Q: What does PBE give for hexagonal ZrWO$_{2}$ (space group P-6)?
A: The lattice parameter along the a axis is 4.950 angstrom, the unit-cell parameter c is 6.846 angstrom, the calculated density is 10.53 g cm⁻³, the mean NN distance is 2.163 angstrom, the minimum first-shell coordination distance d$_{min}$ of W is 2.230 angstrom and the maximum first-shell bond length around tungsten is 2.288 angstrom.

Q: What does PBE give for Au3NiSn4 (space group P-3m1) (remark: doubtful: it includes the strain energy of another functional's geometry)?
A: The formation energy per atom is -0.2 eV atom⁻¹.

Task: estimate the PBEsol result for CuPt-ordered In2PAs (space group R3m) (-1.5% biaxial strain in the (10-10) plane).
Answer: V/N 26 Å^3/atom

Task: estimate the PBEsol+D3(BJ) result for LiLaPbP2 (space group Pmmm) (+1.5% uniaxial strain along [100]).
Answer: calculated bandgap 0.0 eV

Q: What does r2SCAN give for high quartz (SiO$_{2}$) (+1% uniaxial strain along [1-100])?
A: The average lateral strain is -0.326 %.

Task: estimate the PBE result for rhombohedral Ru$_{4}$Ge$_{3}$Si (space group R3).
Answer: lattice parameter along the a axis 6.892 angstrom, unit-cell parameter c 8.333 angstrom, calculated density 9.450 g cm⁻³, mean NN distance 2.444 angstrom, minimum first-shell coordination distance d$_{min}$ of Ge 2.461 angstrom and maximum first-shell bond length around germanium 3.047 angstrom

Q: What does CHGNet 0.3.0 (machine-learned potential) give for cubic CsCaH$_{3}$ (space group Pm-3m) (+2% biaxial strain in the (111) plane)?
A: The V/N is 20 Å^3/atom.

Measurements on Rb2PdC2 (P-3m1) find a highest zone-centre phonon of 1842 cm⁻¹ (powder, Raman).
Q: What does PBEsol give for trigonal Rb$_{2}$PdC$_{2}$ (space group P-3m1) (remark: without LO-TO splitting)?
A: The highest optical phonon frequency at Γ is 1823 cm-1.

Task: estimate the PBE result for monoclinic Si$_{2}$GeN$_{4}$ (space group P2$_{1}$/m) (-2% uniaxial strain along [010]).
Answer: effective mass of electrons 0.53 m0

Q: What does PBEsol give for ZrGe4SiN8 (space group R3m)?
A: The calculated direct band gap is 1.824 eV.

Task: estimate the MACE-MPA-0 (machine-learned potential) result for rutile TiO$_{2}$ (+0.75% biaxial strain in the (001) plane).
Answer: ΔE vs. the undeformed cell 1.205 meV/atom and direction-averaged in-plane stress σ$_{ip}$ (positive for tension) 2.383 GPa

Task: estimate the rev-vdW-DF2 result for trigonal Nb$_{2}$W$_{2}$Se$_{5}$Te$_{3}$ (space group P3m1).
Answer: near-Fermi-level density of states (DOS, window half-width ≈ 0.4 eV) 0.445 states/eV per atom

Q: What does MS2 give for orthorhombic TiMoGe$_{2}$Si$_{2}$ (space group F222)?
A: The near-Fermi-level density of states (DOS, window half-width ≈ 0.2 eV) is 0.397 states/eV per atom.

Task: estimate the PET-OMat-S (machine-learned potential) result for TiVO4 (space group Cmmm) (+2.4% biaxial strain in the (100) plane).
Answer: V/N 11 Å^3/atom

Q: What does PBEsol give for W2Mo (space group P-3m1) (+3% biaxial strain in the (0001) plane, other dimensions held) (remark: without LO-TO splitting)?
A: The highest optical phonon frequency at Γ is 199 cm-1.

Task: estimate the PBE result for monoclinic RuIr$_{2}$Co (space group C2/m) (+0.8% biaxial strain in the (001) plane).
Answer: total magnetic moment per atom 0.4 Bohr magnetons per atom

Task: estimate the SevenNet-l3i5 (machine-learned potential) result for cubic GaSc$_{3}$N$_{4}$ (space group P-43m) (remark: without LO-TO splitting).
Answer: highest optical phonon frequency at Γ 600 cm-1

Q: What does r2SCAN give for monoclinic Sr$_{3}$MnGe$_{2}$O$_{9}$ (space group C2/c)?
A: The total magnetic moment per atom is 0.2 Bohr magnetons per atom.

Q: What does PBEsol give for orthorhombic HfSn$_{3}$S$_{8}$ (space group Cmmm) (at 1.5 GPa)?
A: The near-Fermi-level density of states (DOS, window half-width ≈ 0.4 eV) is 0.428 states/eV per atom.

Q: What does LDA give for trigonal CdMnTe$_{2}$ (space group P-3m1)?
A: The lattice parameter along the a axis is 4.067 angstrom, the unit-cell parameter c is 6.685 angstrom, the calculated density is 7.326 g cm⁻³, the mean NN distance is 2.834 angstrom, the minimum first-shell coordination distance d$_{min}$ of Te is 2.783 angstrom and the maximum first-shell bond length around tellurium is 2.989 angstrom.

Q: What does PBE0@PBE give for trigonal Rb$_{4}$PtPdC$_{4}$ (space group P-3m1) (-3% biaxial strain in the (0001) plane)?
A: The calculated direct band gap is 3.166 eV.

When unstrained SiC (phase not stated) is measured, the hole mass is 1 m_e.
Task: estimate the LDA result for SiC (space group P-6m2) (+1.2% biaxial strain in the (0001) plane).
Answer: hole eff. mass (directional harmonic avg.) 0.670 m0, ΔE vs. the undeformed cell 8.543 meV/atom and direction-averaged in-plane stress σ$_{ip}$ (positive for tension) 8.323 GPa

In the lab, unstrained BaZrO3 (cubic perovskite, Pm-3m) shows a highest zone-centre phonon of 516 cm⁻¹ (single crystal, infrared reflectivity with Kramers-Kronig analysis).
Task: estimate the rigid-ion Morse (force field) result for cubic BaZrO$_{3}$ (space group Pm-3m) (+2.4% biaxial strain in the (110) plane) (remark: without LO-TO splitting).
Answer: highest optical phonon frequency at Γ 799 cm-1

Q: What does PBEsol give for orthorhombic HfTi$_{3}$Si$_{4}$ (space group Pmmm)?
A: The lattice parameter along the a axis is 3.662 angstrom, the cell parameter along the b axis is 4.267 angstrom, the unit-cell parameter c is 7.610 angstrom, the calculated density is 6.066 g cm⁻³ and the mean NN distance is 2.621 angstrom.

Experimentally, Se (P3221) has a bulk modulus of 9.1 GPa (hexagonal, 298 K).
Task: estimate the PET-OMat-S+D3(BJ) (machine-learned potential) result for trigonal Se (space group P3221).
Answer: B$_{0}$ 25 GPa

Task: estimate the PBE result for rhombohedral CdMgS$_{2}$ (space group R3m) (+1% biaxial strain in the (0001) plane).
Answer: strain along the (0001) plane normal -0.792 %

Q: What does SevenNet-l3i5 (machine-learned potential) give for hexagonal Mg$_{14}$AlSb (space group P-6m2) (-3.6% biaxial strain in the (10-10) plane, other dimensions held)?
A: The ΔE vs. the undeformed cell is 16.82 meV/atom and the direction-averaged in-plane stress σ$_{ip}$ (positive for tension) is -3.605 GPa.

Task: estimate the PBEsol result for SnC8Si (space group P1) (P1 order with 80% unlike pairs).
Answer: formation energy per atom 0.8 eV atom⁻¹

Q: What does PBEsol give for alpha-Bi (-3% uniaxial strain along [1-100]) (remark: doubtful)?
A: The near-Fermi-level density of states (DOS, window half-width ≈ 0.2 eV) is 0.106 states/eV per atom.

Task: estimate the RPBE result for tetragonal CuIn$_{2}$ (space group I4/mmm).
Answer: near-Fermi-level density of states (DOS, window half-width ≈ 0.2 eV) 0.421 states/eV per atom and avg. Fermi velocity v$_{F}$ 11.42 10⁵ m/s

Task: estimate the MACE-MPA-0 (machine-learned potential) result for tetragonal SrAl$_{2}$TiO$_{6}$ (space group P4/mmm).
Answer: V/N 10 Å^3/atom

Q: What does PBE give for cubic CoPt (space group Pm-3m) (remark: doubtful: the cell is unstable against strain in DFT)?
A: The stiffness matrix element C11 is 117.3 GPa, the stiffness matrix element C12 is 252.7 GPa and the stiffness matrix element C44 is 122.8 GPa.